SnSSe (No. 8), +1% uniaxial strain along [010] by HSE06@PBE => computed band-gap energy 1.34 eV [experiment: SnSSe (alloy, P-3m1): band gap 1.59 eV (nanostructure, diffuse reflectance)]
TiWCoAl5 intermetallic (No. 123) by LDA => computed band-gap energy 0.00 eV
SrScB4C4 (No. 83), -3% uniaxial strain along [110] by PBEsol => computed band-gap energy 0.00 eV
calcium lanthanum iron oxide (Ca2LaFeO6) (No. 148), -2.4% biaxial strain in the (0001) plane by PBE (remark: doubtful) => computed band-gap energy 0.75 eV
ordered AlIn0.5Ga0.5O3 (No. 146) by HSE06@PBE => computed band-gap energy 4.48 eV
palladium cobalt silicide (Pd3Co3Si2) (No. 47) by PBE => computed band-gap energy 0.00 eV
scandium gallium oxide (ScGaO3) (No. 155), on the lattice of InGaO3 by HSEsol => computed band-gap energy 5.07 eV
CdZn3Te4 (P3m1), -1.2% biaxial strain in the (0001) plane by r2SCAN => computed band-gap energy 1.51 eV
zinc tin oxide (ZnSnO2) (No. 99) by r2SCAN => computed band-gap energy 1.71 eV
indium gallium oxide (InGaO3) (No. 148) by HSE06 => computed band-gap energy 3.12 eV [experiment: InGaO3 (β-Ga2O3 type, C2/m): band gap 3.3 eV (approximate)]
delafossite cuprous aluminate (No. 166), -0.8% biaxial strain in the (0001) plane by r2SCAN => computed band-gap energy 2.25 eV
ordered Ge0.5Sn0.5O (No. 99) by LDA => computed band-gap energy 0.37 eV
lithium bismuth bromide (LiBiBr4), two-dimensional (2D) nanosheet by PBE => computed band-gap energy 2.49 eV
CuPt-ordered GaP0.5As0.5 (No. 160), -0.75% biaxial strain in the (11-20) plane by HSE06@PBE => computed band-gap energy 1.81 eV [experiment: unstrained GaP0.5As0.5 (alloy, F-43m): band gap 2.0 eV (300 K)]
HfZrGe2O8 (I-4m2) by HSE06 => computed band-gap energy 6.23 eV
KAlSTe (No. 25) by revPBE (remark: doubtful: the gap is so narrow that the bands may be crossed or inverted) => computed band-gap energy 0.04 eV